When HgMg4Te5 (I-4) is calculated with DFT (r2SCAN), the volume is 34 Å³ per atom. When Ta2TiVO8 (Imm2, no. 44) is calculated with PET-OMat-S (machine-learned potential), the volume is 12 Å³ per atom. When AgPt2ScO4 (Immm, no. 71) is calculated with DFT-PBEsol, the volume is 12 Å³ per atom. We ran DFT-PBE on rocksalt tin(II) sulfide (Fm-3m, no. 225) and found that its volume is 25 Å³ per atom. In the lab, it shows a volume of 24.39 Å³/atom (diffraction). When Fe6CoPt (P4/mmm, no. 123) is calculated with DFT-PBEsol, the volume is 12 Å³ per atom. We ran DFT-PBEsol on LaPdIn2 (Cmmm) and found that its volume is 24 Å³ per atom. Experiment gives LaPdIn2 (Cmcm) a volume of 23.24 Å³/atom (diffraction). When K2AuP (Cmcm, no. 63) is calculated with PBE+D3, the volume is 28 Å³ per atom. In experiments on K2AuP (Cmcm), the volume is 27.90 Å³/atom (diffraction). We ran PET-OMat-S (machine-learned potential) on Ag2LiScCl6 (Fm-3m, no. 225) and found that its volume is 24 Å³ per atom. When B2NP (P3m1) (+1% biaxial strain in the (11-20) plane) is calculated with DFT-PBE, the volume is 9 Å³ per atom. When Au5Ag (P2/m, no. 10) ((001) biaxial strain, ε = +1.2%) is calculated with DFT-PBE, the volume is 18 Å³ per atom. When Y2GaInN4 (R3m, no. 160) is calculated with MACE-MPA-0+D3(BJ) (machine-learned potential), the volume is 13 Å³ per atom. We ran DFT (r2SCAN) on Zr3Ge3N8 (R3, no. 146) and found that its volume is 13 Å³ per atom. When NaSb (P63/mmc, no. 194) (starting from the wurtzite structure) is calculated with SevenNet-l3i5 (machine-learned potential), the volume is 42 Å³ per atom. In the lab, NaSb (P21/c) shows a volume of 29.80 Å³/atom (diffraction). When Zn2SSe (P-4m2, no. 115) is calculated with Stillinger-Weber (force field), the volume is 21 Å³ per atom. When germanium (Ge) (Ia-3, no. 206) is calculated with rev-vdW-DF2, the volume is 22 Å³ per atom. As measured, Ge (Fd-3m) has a volume of 22.64 Å³/atom (298 K, diffraction). When SnPb3Te4 (Pm-3m) is calculated with DFT (LDA), the volume is 32 Å³ per atom.